- Sn2GeSiO8 (space group #44): revTPSS reciprocal of the direction-averaged inverse hole effective mass 1.355 m_e
- TiRuO3 (space group #161), at 2.5 GPa: DFT (r2SCAN) calculated direct gap Eg,dir 0.622 eV
- BiVSe4 (space group #187): PBE+D3(BJ) V/N 23.0 Å3/atom
- gallium nitride: r²SCAN+D3(BJ) (remark: without LO-TO splitting) top zone-centre optical mode 705 cm-1; vs experimental value: highest zone-centre phonon = 692 cm⁻¹ (300 K, inelastic x-ray scattering)
- HfN (space group P63/mmc): DFT-PBE (remark: without LO-TO splitting) top zone-centre optical mode 642 cm-1
- AuBiSe2 (space group #156): SCAN DOS within ~0.2 eV of EF 0.245 states/eV per atom, avg. Fermi velocity vF 4.318 10⁵ m/s
- Rb2GeSe3 (space group #12), +1.5% biaxial strain in the (001) plane: PBE0@PBE calculated direct gap Eg,dir 3.277 eV
- α-GeSe (space group Pnma): DFT (LDA) bulk modulus B 40 GPa; vs experimental value: bulk modulus = 37.9 GPa
- WMo3Te8 (space group #25), +2% uniaxial strain along [001]: rev-vdW-DF2 lattice constant a 3.520 angstrom, b-axis length 14.01 angstrom, c-axis length 6.246 angstrom, calculated density 8.042 g cm⁻³, mean nearest-neighbour (NN) spacing 2.733 angstrom, shortest bond length from Te to its first coordination sphere 2.732 angstrom
- CsCl-type PdCu, at 6 GPa: DFT-PBEsol V/N 12.6 Å3/atom; vs experimental value: PdCu (Pm-3m) at ambient pressure: volume = 13.34 Å³/atom (diffraction)
- B2 MnAu (space group Pm-3m), +3% biaxial strain in the (111) plane: SevenNet-l3i5 (machine-learned potential) V/N 17.3 Å3/atom
- cadmium sulphide (space group #186), on the lattice of CdSe: DFT-PBEsol lowest q = 0 optical phonon frequency ν_opt (minus sign if imaginary) 47.21 cm-1
- titanium disulfide (space group #164), +1.5% biaxial strain in the (0001) plane: PBE+D3(BJ) V/N 18.4 Å3/atom; vs experimental value: unstrained TiS2 (P-3m1): volume = 18.96 Å³/atom (diffraction)
- Mg2SnHfO6 (space group #146): r²SCAN0 calculated direct gap Eg,dir 6.365 eV
- W6C5 (space group #12), +1.5% uniaxial strain along [100]: DFT-PBE DOS within ~0.4 eV of EF 0.355 states/eV per atom, strain-induced change in total energy 3.788 meV per atom, stress along the uniaxial loading direction (positive for tension) 7.032 GPa
- CdHg2Zn2Te5 (space group #44), +0.75% uniaxial strain along [100]: r²SCANh calculated direct gap Eg,dir 1.054 eV
- AlGa2P3 (space group #119): DFT-PBEsol lowest q = 0 optical phonon frequency ν_opt (minus sign if imaginary) 95.60 cm-1, relative permittivity εr (electronic contribution, averaged over directions) 9.817, direction-averaged n(0) 3.133
- W2Mo2Se7Te (space group #156): GFN1-xTB (tight binding) (remark: without LO-TO splitting) top zone-centre optical mode 309 cm-1
- TaNbC2 (space group R-3m), -1.5% biaxial strain in the (0001) plane: PET-OMat-S (machine-learned potential) V/N 11.1 Å3/atom
- CaSnZr2O6 (space group #123): DFT-PBE (remark: without LO-TO splitting) top zone-centre optical mode 759 cm-1
- Sc3InN4 (space group #11), -0.75% uniaxial strain along [100]: DFT (r2SCAN) longest center-to-vertex distance in the In coordination polyhedron 2.323 angstrom, avg. transverse strain εT 0.161 %
- Co4HfZrSi4 (space group C2/m), +1% biaxial strain in the (010) plane: DFT (r2SCAN) V/N 13.3 Å3/atom
- TaVS5 (space group I4mm), at 3 GPa: DFT-PBEsol V/N 29.2 Å3/atom
- Cu6Hg3As4S12 (space group R3), +1.5% uniaxial strain along [0001], other dimensions held: DFT-PBE (remark: doubtful: the gap is so narrow that the bands may be inverted) reciprocal of the direction-averaged inverse hole effective mass 0.194 m_e